DFT results

α-CsCl (space group Pm-3m), -1% biaxial strain in the (111) plane by PW91 -> V/N 36 Å³/atom; vs measured: unstrained CsCl (Pm-3m): volume = 35.04 Å³/atom (diffraction)
Al2Rh (space group P4/mmm) by PBEsol -> DOS near E$_F$ (about ±0.4 eV) 0.379 states/eV per atom